Computed values

RhCo6Pt in P4/mmm; DFT (PBEsol); unit-cell edge length a 3.595 Å; cell length c 7.155 Å
Nb₅Ga₄ in P6₃/mcm, #193, point defect Li_Ga (9-fold site), on 1 of 16 sublattice sites; DFT (r2SCAN); unit-cell edge length a 7.949 Å; cell length c 5.430 Å; average nearest-neighbor distance at the 9-coordinate dopant site 2.802 Å; relative change in volume per atom -0.208 %
Ga₇N₂P₅ in I-4m2, #119, point defect Cd_Ga (site 4 of 4), doped with 2.86% cadmium; DFT (r2SCAN); unit-cell edge length a 3.678 Å; cell length c 36.18 Å; average nearest-neighbor distance at the 4-coordinate dopant site 2.458 Å; relative change in volume per atom 0.607 %
Zr4NbZn5 in P4/mmm; DFT (r2SCAN); unit-cell edge length a 3.373 Å; cell length c 15.70 Å
Hg₂Zn₄S₃Se₃ in P1, #1, point defect P_S (site 2 of 3), on 1 of 6 sublattice sites; DFT (r2SCAN); unit-cell edge length a 3.926 Å; b 6.645 Å; cell length c 10.78 Å; average nearest-neighbor distance at the 4-coordinate dopant site 2.382 Å; relative change in volume per atom -0.146 %
Ir₂PdSn₄ in R-3m, #166, point defect Pb_Sn (6-fold site), on 1 of 16 sublattice sites; DFT (r2SCAN); unit-cell edge length a 4.217 Å; cell length c 28.25 Å; average nearest-neighbor distance at the 6-coordinate dopant site 2.858 Å; relative change in volume per atom 0.601 %
Nb₈C₃N₅ in Amm2, #38; DFT (r2SCAN); unit-cell edge length a 2.992 Å; b 11.45 Å; cell length c 10.36 Å
Al₃GaSb₄ in P-43m, #215; DFT (r2SCAN); unit-cell edge length a 6.172 Å; calculated density 4.503 g cm⁻³; avg. NN distance r_NN 2.670 Å; average distance from Sb to its 4 nearest neighbors 2.673 Å
Ba₄CaNb₃O₁₂ in Im-3m, #229; DFT (r2SCAN); unit-cell edge length a 8.331 Å
ZnSiPAs in I2₁2₁2₁, #24, point defect Te_P, on 1 of 8 sublattice sites; DFT (r2SCAN); unit-cell edge length a 5.534 Å; b 5.546 Å; cell length c 10.74 Å; average nearest-neighbor distance at the 4-coordinate dopant site 2.626 Å; relative change in volume per atom 2.274 %
YTlSeTe in R3m, #160, point defect Zr_Y, on 1 of 7 sublattice sites; DFT (r2SCAN); unit-cell edge length a 4.258 Å; cell length c 24.34 Å; average nearest-neighbor distance at the 6-coordinate dopant site 2.887 Å; relative change in volume per atom -1.467 %
Cs₃FeBr₅ in I4/mcm, #140, point defect Bi_Fe, on 1 of 4 sublattice sites; DFT (r2SCAN); unit-cell edge length a 9.628 Å; cell length c 16.24 Å; average nearest-neighbor distance at the 4-coordinate dopant site 2.853 Å; relative change in volume per atom 5.364 %
gallium(II) sulfide in R-3m, #166; r2SCAN+D3(BJ); unit-cell edge length a 3.587 Å; cell length c 23.24 Å [observed: a = 3.605, c = 23.45 Å (3-layer polytype, powder X-ray diffraction)]
CsKAgSb in P2₁/m, #11, point defect Si_Sb, on 1 of 8 sublattice sites; hybrid DFT (HSE06); unit-cell edge length a 6.552 Å; b 6.495 Å; cell length c 7.514 Å; average nearest-neighbor distance at the 2-coordinate dopant site 2.500 Å; relative change in volume per atom -0.953 %
HfTiNi₂Si₂ in R3m, #160; DFT (r2SCAN); unit-cell edge length a 3.991 Å; cell length c 19.63 Å; calculated density 7.357 g cm⁻³; avg. NN distance r_NN 2.396 Å; min. internuclear distance 2.358 Å
Pt₂Cu₃ in P4₂/m, #84, point defect Au_Pt, on 1 of 12 sublattice sites; DFT (r2SCAN); unit-cell edge length a 5.841 Å; cell length c 3.858 Å; average nearest-neighbor distance at the 12-coordinate dopant site 2.714 Å; relative change in volume per atom 0.493 %